DFT results

GFN1-xTB (tight binding) gives NiSi2 (Fm-3m) a volume of 15.0 Å³/atom. Experimentally, it has a volume of 13.17 Å³/atom (diffraction).
PBE gives tetragonal CsO₂ (at 2 GPa) a change in volume of -8.542 %.
GFN1-xTB (tight binding) gives Ti2Pt3Se10 (P-3m1) (-2.4% biaxial strain in the (0001) plane) a density of states within about 0.4 eV of the Fermi level of 0.857 states/eV per atom, an energy relative to the unstrained cell of 5.401 meV/atom and a mean in-plane stress, positive in tension of -1.671 GPa.
PBE predicts that AlScFe2O6 (R3) has a net moment of 0.00 μB/atom.
PBEsol predicts that ordered Zr₀.₅Ti₀.₅N (P4/mmm) (at 1.5 GPa) has a lattice constant a of 3.117 Å, a lattice constant c of 4.387 Å, a density of 6.512 g/cm³, a mean distance to the nearest neighbour of 2.193 Å, a shortest distance from Zr to its first shell of neighbours of 2.193 Å and a longest distance from Zr to its first shell of neighbours of 2.204 Å.
WC predicts that ordered Sc₀.₂₅Ga₀.₂₅In₀.₅N (P4̄2m) has a calculated band gap of 1.26 eV.
PET-OMAD-S (machine-learned potential) predicts that Ta₃Si₃C₄Ge₂ (P3m1) (at 20 GPa) has a volume of 12.9 Å³/atom.
PBE gives TiCsCl₃ (P6₃/mmc) (-1.5% biaxial strain in the (0001) plane) a lattice constant a of 7.527 Å, a lattice constant c of 5.690 Å, a density of 3.416 g/cm³, a mean distance to the nearest neighbour of 2.743 Å, a shortest distance from Cs to its first shell of neighbours of 3.638 Å and a longest distance from Cs to its first shell of neighbours of 3.765 Å.
WC gives a sheet of MoSe2 a hole mass (harmonic mean over directions) of 0.637 m_e.
rev-vdW-DF2 predicts that AlBN₂ (C2/m) (at 1.5 GPa) has a longest distance from N to its first shell of neighbours of 1.549 Å and a change in volume of -4.718 %.
PBE+D3 predicts that HgAg₅SbO₆ (P3̄1c) (remark: doubtful: it includes the strain energy of another functional's geometry) has an energy of formation of -0.54 eV/atom.
PBE gives GaAlP2 (R3m) (+3% biaxial strain in the (11-20) plane) a hole mass (harmonic mean over directions) of 0.261 m_e, an energy relative to the unstrained cell of 19.25 meV/atom and a mean in-plane stress, positive in tension of 4.815 GPa.